First-principles data

When TaCuLi2Te4 (P-42m) is calculated with r2SCAN, the mean atomic volume is 32.5 A^3/atom.
We ran r2SCAN+rVV10 on ZnTmNaS3 (R3m) and found that its mean atomic volume is 21.0 A^3/atom.
We ran r2SCAN on Gd2Ba6Te3O18 (Immm) and found that its mean atomic volume is 15.6 A^3/atom.
When PdCa9 (Pnma) is calculated with r2SCAN, the mean atomic volume is 38.9 A^3/atom.
When A15 Ta3Ge (Pm-3n) is calculated with r2SCAN, the mean atomic volume is 17.1 A^3/atom.
We ran r2SCANh on AuLaO2 (R-3m) and found that its mean atomic volume is 19.3 A^3/atom.
We ran r2SCAN on Sr6HoScB6O18 (R-3) and found that its mean atomic volume is 12.5 A^3/atom.
We ran r2SCAN on IrPtO2 (R-3m) and found that its mean atomic volume is 12.4 A^3/atom.
When Ti6ScB4N5 (R3m) is calculated with PBEsol, the mean atomic volume is 9.1 A^3/atom.
We ran r2SCAN on NiCo2 (Cmcm) and found that its mean atomic volume is 10.6 A^3/atom.
When In3Mg2Li3 (P-4m2) is calculated with r2SCAN, the mean atomic volume is 20.4 A^3/atom.
We ran r2SCAN on ThMn2Fe2P12 (C2/m) and found that its mean atomic volume is 14.3 A^3/atom.
We ran r2SCAN on SnLi2F6 (P-31m) and found that its mean atomic volume is 10.6 A^3/atom.
In experiments on BaTiO3 (R3m), the volume is 12.83 Å³/atom (diffraction). We ran r2SCAN on rhombohedral BaTiO3 (R3m) and found that its mean atomic volume is 13.0 A^3/atom.
When Nb3CN (Fddd) is calculated with r2SCAN, the mean atomic volume is 12.8 A^3/atom.
We ran r2SCAN+rVV10 on zinc blende BePo (F-43m) and found that its mean atomic volume is 25.0 A^3/atom.